Computed values

r²SCAN+rVV10 run on CdI2-type GeI2 finished: volume = 35.5 Å³/atom [lab value: GeI2 (P-6m2): volume = 32.94 Å³/atom (diffraction)]